{"formula": "CaPbY₄O₈", "sg": "F4̄3m, cubic", "xc": "DD-r2SCANH", "computed VBM–CBM gap [eV]": 5.07}
{"formula": "SrBaSb", "sg": "I4/mmm, tetragonal", "xc": "mTASK", "computed VBM–CBM gap [eV]": 0.00}
{"formula": "Ti5Pt3Ni2Ge5", "sg": "C2", "case": "at 10 GPa", "xc": "HSE12", "computed VBM–CBM gap [eV]": 1.22}
{"formula": "FeGa₂S₄", "sg": "P3̄m1, trigonal", "case": "non-spin-polarized", "xc": "SOGGA11", "computed VBM–CBM gap [eV]": 0.73}
{"formula": "La₂ScGaO₆", "sg": "C2/m, monoclinic", "case": "with the lattice vectors of La₂ScAlO₆", "xc": "GW (G0W0 from r2SCAN)", "computed VBM–CBM gap [eV]": 5.69}
{"formula": "AlB₇P₆As₂", "sg": "P3m1, trigonal", "xc": "vdW-DF2", "computed VBM–CBM gap [eV]": 0.00}
{"formula": "Si3Ge5O16", "sg": "P1", "case": "at 3 GPa", "xc": "DFT (PBEsol)", "computed VBM–CBM gap [eV]": 3.93}
{"formula": "CaGa₂GeO₆", "sg": "R3̄, rhombohedral", "xc": "hybrid DFT (HSE06)", "computed VBM–CBM gap [eV]": 5.46}
{"formula": "Ti₂Pd₂Co₂ZnAl", "sg": "P4̄m2, tetragonal", "xc": "DFT (PBEsol)", "computed VBM–CBM gap [eV]": 0.00}
{"formula": "C₁₃H₆Cl₂N₃O₂", "sg": "P2₁/c, monoclinic", "case": "-4.5% (001) biaxial strain, out-of-plane dimension fixed", "xc": "DFT (LDA)", "computed VBM–CBM gap [eV]": 0.85}
{"formula": "In5GaSb3As3", "sg": "Cm", "xc": "DFT (LDA)", "computed VBM–CBM gap [eV]": 0.00}
{"formula": "SrEu₄Mg", "sg": "P4/mmm, tetragonal", "xc": "DFT (r2SCAN)", "computed VBM–CBM gap [eV]": 0.00}
{"formula": "NaCaClBr₂", "sg": "Cmcm, orthorhombic", "xc": "TASK", "computed VBM–CBM gap [eV]": 6.31}
{"formula": "RbPbCl₃", "sg": "R3̄, rhombohedral", "xc": "evGW0@r2SCAN", "computed VBM–CBM gap [eV]": 5.92}
{"formula": "ScAgSe₂", "sg": "C2/m, monoclinic", "xc": "rSCAN", "computed VBM–CBM gap [eV]": 1.40}
{"formula": "Ni₂Ag₃", "sg": "I4/mmm, tetragonal", "xc": "AM05+SOC", "computed VBM–CBM gap [eV]": 0.00}
{"formula": "Ge5Si5C2", "sg": "Cm", "case": "+2.4% uniaxial strain along [010], other dimensions held", "xc": "BLYP", "computed VBM–CBM gap [eV]": 0.00}
{"formula": "IrSi₄O₁₀", "sg": "P4/ncc, tetragonal", "xc": "BEEF-vdW", "computed VBM–CBM gap [eV]": 0.81}
{"formula": "CaCuO₂", "sg": "P2₁/m, monoclinic", "case": "at 2 GPa", "xc": "HSEsol", "computed VBM–CBM gap [eV]": 0.00, "measured": "CaCuO2 (P4/mmm) at ambient pressure: band gap 1.5 eV"}
{"formula": "Pb₄Sn₃S₆Se", "sg": "Cm, monoclinic", "case": "-2% [010] uniaxial strain", "xc": "hybrid DFT (HSE06)", "computed VBM–CBM gap [eV]": 0.35}
{"formula": "Zr₃TiO₈", "sg": "P4̄3m, cubic", "xc": "r2SCAN+rVV10", "computed VBM–CBM gap [eV]": 3.90}
{"formula": "V₃AlN₂", "sg": "P6₃/mmc, hexagonal", "xc": "hybrid DFT (HSE06)", "computed VBM–CBM gap [eV]": 0.00}
{"formula": "Ba2InSnP", "sg": "P21/m", "case": "on the lattice of Ba2GaSnP", "xc": "DFT (r2SCAN)", "computed VBM–CBM gap [eV]": 0.00}
{"formula": "skippenite (Bi₂Se₂Te)", "case": "+3.6% [0001] uniaxial strain", "xc": "r2SCAN+D3(BJ)", "computed VBM–CBM gap [eV]": 1.19, "measured": "unstrained Bi2Se2Te (alloy, R-3m): band gap 0.25 eV (ARPES at 10-80 K)"}
{"formula": "In₅N₃As₂", "sg": "C2, monoclinic", "xc": "hybrid DFT (HSE06)", "computed VBM–CBM gap [eV]": 0.00}
{"formula": "NaBiW₂S₈", "sg": "C2/m, monoclinic", "xc": "sX-LDA", "computed VBM–CBM gap [eV]": 0.56}
{"formula": "MgHg₂Zn₃Te₆", "sg": "P3m1, trigonal", "xc": "GW (G0W0 from r2SCAN)", "computed VBM–CBM gap [eV]": 1.20}
{"formula": "Fe₂Co₄AlSi", "sg": "P4/nmm, tetragonal", "xc": "DFT (PBEsol)", "computed VBM–CBM gap [eV]": 0.00}
{"formula": "Nb₄Mo₃Ni₂", "sg": "P3̄m1, trigonal", "case": "-2.25% [11̄00] uniaxial strain", "xc": "HISS", "computed VBM–CBM gap [eV]": 0.00}
{"formula": "AgNCO", "sg": "P2₁/m, monoclinic", "xc": "PBEsol+D3(BJ)", "computed VBM–CBM gap [eV]": 2.96}
{"formula": "BaSrIn₂Sb₂", "sg": "P3̄m1, trigonal", "xc": "DFT (r2SCAN)", "computed VBM–CBM gap [eV]": 0.00}
{"formula": "Sn₄Pb₄SeSTe₆", "sg": "P1̄, triclinic", "xc": "WC", "computed VBM–CBM gap [eV]": 0.25}